Simulation summary

MoReS2Te2 [Imm2, no. 44], +2% (001) biaxial strain by DFT (PBE) => theoretical VBM–CBM gap 0.00 eV
Sn5C4Ge [R3m] by AM05 => theoretical VBM–CBM gap 0.00 eV
magnesium tin oxide MgSnO2 [P4mm, no. 99] by r2SCAN+D3(BJ) => theoretical VBM–CBM gap 1.75 eV
strontium titanium oxide SrTiO3 [P4mm, no. 99], -0.8% (001) biaxial strain by GW (G₀W₀@LDA) => theoretical VBM–CBM gap 3.58 eV [experimental value: unstrained SrTiO3 (perovskite): band gap 3.2 eV (approximate value)]
FeSi-type RuSi [P213, no. 198] by hybrid DFT (HSE06) => theoretical VBM–CBM gap 0.76 eV [experimental value: band gap 0.26 eV (electrical transport)]
Sc2PCl [Fmmm, no. 69], under 3 GPa by WC => theoretical VBM–CBM gap 0.00 eV
lithium niobium oxide LiNbO2 [P63/mmc, no. 194], +0.5% (0001) biaxial strain by GW (G₀W₀@PBE) => theoretical VBM–CBM gap 2.33 eV
diamond-cubic Ge by B3LYP => theoretical VBM–CBM gap 0.00 eV
PbGeSi4N8 [R3m, no. 160] by HSE06@PBE => theoretical VBM–CBM gap 2.22 eV
ruthenium iron bromide RuFeBr6, two-dimensional crystal, -0.8% in-plane biaxial strain by hybrid DFT (HSE06) (remark: doubtful) => theoretical VBM–CBM gap 0.00 eV
rocksalt SrO by DFT-LDA => theoretical VBM–CBM gap 3.18 eV [experimental value: band gap 5.7 eV]
Ge2Al2O5 [P-3m1], on the lattice of Ge2Ga2O5 by r2SCAN+rVV10 => theoretical VBM–CBM gap 0.44 eV
A-type Sc2O3 by GW (G₀W₀@PBEsol) => theoretical VBM–CBM gap 5.48 eV [experimental value: Sc2O3 (Ia-3): band gap 5.9 eV (single crystal)]
ordered InP0.5Sb0.5 [R3m, no. 160] by HSEsol => theoretical VBM–CBM gap 0.00 eV
KO3Cl [Pnma, no. 62], +2.25% shear, axes [001] and [100] by GLLB-SC => theoretical VBM–CBM gap 8.70 eV [experimental value: unstrained KO3Cl (P21/m): band gap 8.0 eV (reflection and photoemission yield spectra)]
2H-Si0.5Ge0.5 by GW (G₀W₀@PBE) => theoretical VBM–CBM gap 0.88 eV [experimental value: Si0.5Ge0.5 (alloy, amorphous): optical gap 1.45 eV (film, hydrogenated a-Si,Ge:H, about 50 at.% Ge, glow discharge, Tauc plot)]